DFT results

We ran HSE06@PBE on HfAl₂SnO₆ (R3) and found that its calculated VBM–CBM gap is 3.69 eV.
We ran LDA on GaAlPAs (P3m1) (-0.5% biaxial strain in the (0001) plane) and found that its V/N is 21.0 Å³ per atom.
We ran HSE03 on SnPb₃O₄ (Imma) and found that its calculated VBM–CBM gap is 1.27 eV.
As measured, AgGaS2 (I-42d) has a static permittivity of 8.37 (chalcopyrite). We ran PBEsol on chalcopyrite AgGaS2 (I-42d) (started as I-42d) (remark: doubtful) and found that its static εr is 10.2.
When SnSi₂ (P6/mmm) is calculated with LDA (remark: doubtful: it includes the strain energy of another functional's geometry), the energy per atom referenced to the Imm2 structure is 261.4 meV per atom.
We ran PBE on a sheet of ordered H₂Mg₀.₅Cd₀.₅O₂ (in-plane strain: +2%, biaxial) (remark: doubtful) and found that its direction-averaged hole mass mh (harmonic mean) is 1.167 m₀.
We ran PBEsol on ordered Sn₀.₅Si₀.₅O₂ (C222₁) and found that its V/N is 16.1 Å³ per atom.
When Pd (Fm-3m) is measured, the shear modulus is 48 GPa (fcc, 293 K), the Young's modulus is 124 GPa (in tension), the C11 is 234 GPa and the C12 is 176 GPa (single crystal, 300 K). We ran r2SCAN on face-centered cubic palladium and found that its density of states N(E) averaged over approximately EF ± 0.2 eV is 2.058 states/eV per atom, its mean carrier speed at the Fermi energy is 2.915 10⁵ m/s, its arithmetic mean of the Voigt and Reuss shear moduli is 39.88 GPa, its Young's modulus (Voigt–Reuss–Hill average) is 111.7 GPa, its elastic stiffness c11 is 214.6 GPa and its elastic stiffness c12 is 171.5 GPa.
When ordered MgSn₀.₅Si₀.₅O₃ (R3) is calculated with MACE-MPA-0 (machine-learned potential), the lowest zone-centre optic mode frequency (negative when imaginary) is 190.2 cm⁻¹.
We ran GFN1-xTB (tight binding) on ordered CoGe₀.₂₅Si₀.₇₅ (P2₁) (uniaxial [001] strain of +0.5%) and found that its V/N is 11.6 Å³ per atom.
We ran PBE+D3(BJ) on Ga₂SiTe (P3m1) (+1% biaxial strain parallel to (0001)) and found that its V/N is 26.3 Å³ per atom.
When a sheet of ZnGa₂O₄ (zinc gallium oxide) is calculated with HSE06, the electron affinity is 4.38 eV.
When SbVSe₂Te₂ (P2/m) is calculated with PBEsol, the d_min(Se–first shell) is 2.458 angstrom and the first-shell Se bond distance (max.) is 2.770 angstrom.
When SnGe2Te3 (I4/mmm) is calculated with PET-MAD-S 1.6 (machine-learned potential), the heat of formation is -0.08 eV/atom.
When Hf2VNbN4 (P-6m2) (on the lattice of Hf2TaNbN4) is calculated with r2SCAN, the average nearest-neighbor distance is 2.213 angstrom and the ⟨dNN⟩ (V site, 6-fold coordination) is 2.166 angstrom.
When cubic SrTiO3 (Pm-3m) (-0.8% uniaxial strain along [111]) is calculated with PBE+U, the lowest zone-centre optic mode frequency (negative when imaginary) is 119.6 cm⁻¹.
We ran PBE on a sheet of SnTiSe₄ (remark: doubtful) and found that its density of states N(E) averaged over approximately EF ± 0.2 eV is 0.226 states/eV per atom.
When InAlAsSb (Pmm2) is calculated with PBE, the heat of formation is -0.22 eV/atom.
When ordered In₀.₅Ga₀.₅P (Pmn2₁) (-1.5% biaxial strain parallel to (001)) is calculated with PBE, the first-shell In bond distance (max.) is 2.566 angstrom and the strain along the (001) plane normal is 1.407 %.
When V₂CoS₂Se₂ (Cm) (-0.5% biaxial strain parallel to (001)) is calculated with WC, the density of states N(E) averaged over approximately EF ± 0.2 eV is 0.657 states/eV per atom.
When spinel zinc indate (uniaxial [110] strain of +1%) is calculated with PBEsol (remark: doubtful), the direction-averaged hole mass mh (harmonic mean) is 1.579 m₀.
In experiments on Mn5B2Si (I4/mcm), a = 5.61, c = 10.44 Å (powder). We ran PBE on Mn5B2Si (I4/mcm) and found that its cell length a is 5.558 angstrom and its c lattice constant is 10.28 angstrom.
When LiSbS3 (R3c) is calculated with PET-OMAD-S (machine-learned potential), the lowest zone-centre optic mode frequency (negative when imaginary) is 97.28 cm⁻¹.
As measured, Pd2Si (P-62m) at ambient pressure has a volume of 13.94 Å³/atom (diffraction). When Pd₂Si (dipalladium silicide) (P6̄2m) (at p = 5 GPa) is calculated with PBEsol, the V/N is 13.5 Å³ per atom.
When H₂CdO₂ (P3̄m1) (-2.4% biaxial strain parallel to (0001)) is calculated with PET-OMAD-S+D3(BJ) (machine-learned potential), the strain-induced change in total energy is 4.868 meV per atom and the average in-plane normal stress (+ tensile, − compressive) is -3.502 GPa.
We ran PBE on HfNbGe4 (F222) (-3% biaxial strain in the (001) plane) and found that its cell length a is 5.006 angstrom, its unit-cell parameter b is 8.568 angstrom, its c lattice constant is 9.183 angstrom, its density is 9.475 g cm⁻³, its average nearest-neighbor distance is 2.699 angstrom and its d_min(Ge–first shell) is 2.686 angstrom.
We ran LDA on ordered In₂Si₀.₅Ge₁.₅O₇ (R3̄m) (uniaxial [11̄00] strain of -3%) and found that its CBM effective mass is 0.19 m₀.
We ran TPSS on Nb₂SrC₂ (P2/m) and found that its density of states N(E) averaged over approximately EF ± 0.2 eV is 0.529 states/eV per atom.
We ran LDA on As₅SbSe₄Te₅ (Cm) and found that its heat of formation is -0.05 eV/atom.
When Mg5Cd2O7 (I4/mmm) is calculated with PBE, the CBM effective mass is 0.26 m₀.
When RbLuAsI (R3m) is calculated with SCAN, the CBM effective mass is 0.78 m₀.
When TaP (Fm-3m) is calculated with optB88-vdW, the V/N is 16.3 Å³ per atom.